Q: What does DFT-PBEsol give for the gallium aluminum nitride GaAl2N3 (space group I-4m2) (remark: without LO-TO splitting)?
A: The top optical phonon is 766 cm⁻¹.

Task: estimate the PET-OMAD-S (machine-learned potential) result for ordered Si0.5Ge0.5 (space group P3m1) (remark: without LO-TO splitting).
Answer: top optical phonon 460 cm⁻¹
In the lab, Si0.5Ge0.5 (diamond-type random alloy, Fd-3m) shows a highest zone-centre phonon of 490 cm⁻¹ (film, 300 K, Raman scattering).

Q: What does DFT-PBEsol give for MgO (magnesium oxide) (uniaxial [001] strain of +1.6%) (remark: without LO-TO splitting)?
A: The top optical phonon is 406 cm⁻¹.
In the lab, unstrained MgO (rocksalt, Fm-3m) shows a highest zone-centre phonon of 396.5 cm⁻¹ (single crystal, 295 K, infrared reflectance).

Task: estimate the PET-OMAD-S (machine-learned potential) result for NaLaS2 (sodium lanthanum sulfide) (space group R-3m) (remark: without LO-TO splitting).
Answer: top optical phonon 246 cm⁻¹

Q: What does DFT-PBEsol give for the strontium nickel arsenide SrNi2As2 (space group I4/mmm) (remark: without LO-TO splitting)?
A: The top optical phonon is 237 cm⁻¹.

Q: What does PET-OMat-S (machine-learned potential) give for MgZn2SSe2 (space group I-4m2) (remark: without LO-TO splitting)?
A: The top optical phonon is 330 cm⁻¹.

Task: estimate the DFT-PBEsol result for ordered Ta1.5Nb0.5C (space group P3m1) (remark: without LO-TO splitting).
Answer: top optical phonon 661 cm⁻¹

Task: estimate the DFT-PBEsol result for Be (beryllium) (space group P6_3/mmc) (at 3 GPa) (remark: without LO-TO splitting).
Answer: top optical phonon 719 cm⁻¹